Pb(Ti) in Mo6TaTi [P4/mmm] (1 out of 4) was studied in MS2, where its N(E) within ~0.4 eV of EF equals 0.688 states/eV per atom.

Sb2Te3 [Pnma] was studied in LDA, where its average electron effective mass equals 0.08 m0.

CuGaS2 [Pmn21] was studied in PBE, where its N(E) within ~0.2 eV of EF equals 0.035 states/eV per atom.

Within PBEsol, V(Ni)⁰ in B20 NiSi [P213] (32 atoms per supercell) is found to have an average outward relaxation of the first-neighbor shell around the defect of -0.077 Å and a largest displacement of a host atom of 0.140 Å.

A sheet of In2AsBi [P4mm] (1 layer) was studied in r2SCAN+D3(BJ) (remark: doubtful), where its E_vac − EF equals 4.25 eV.

Within PBEsol, a (11-20) slab of AlIn2Sb2As [P3m1] (6.6 Å thin film) is found to have a valence band maximum below the vacuum level of 4.82 eV.

Within PBE, As(Ge) (next to 5 Ge, 3 Nb and 2 Ta) in NbTa2Ge6 [C222] (1 out of 24) is found to have a unit-cell parameter a of 5.005 Å, a b-axis length of 8.674 Å, a c of 6.805 Å, a mean dopant-site bond length (CN = 10) of 2.817 Å and a change in cell volume per atom of 0.105 %.

Within PW91+SOC, I(Se) in a sheet of SnSeTe (x_I = 25%) is found to have a N(E) within ~0.4 eV of EF of 0.342 states/eV per atom.

A (11-20) slab of Ga2SrH2 [P-3m1] (6.7 Å thin film) was studied in PBE, where its surface energy per unit area equals 0.91 J/m^2.

Within PBE, a (001) slab of bronze-phase TiO2 (19.0 Å thin film) is found to have a valence band maximum below the vacuum level of 6.91 eV. Experiment gives TiO2 (P42/mnm) an ionisation energy of 7.57 eV (single crystal, (001) face, UPS work function plus XPS valence-band edge).

Pb(Li) in LiCl [R-3m] (+1% (111) epitaxial strain, dopant fraction 1/16) was studied in optB86b-vdW, where its net spin magnetic moment per cell equals 1 μ_B and its max. atomic spin moment ms equals 0.433 μ_B.

A (100) slab of theta-Al2O3 [C2/m] (11.6 Å thin film) was studied in HSEsol, where its E_vac − E_CBM equals 2.30 eV. As measured, Al2O3 (amorphous) has an electron affinity of 3 eV.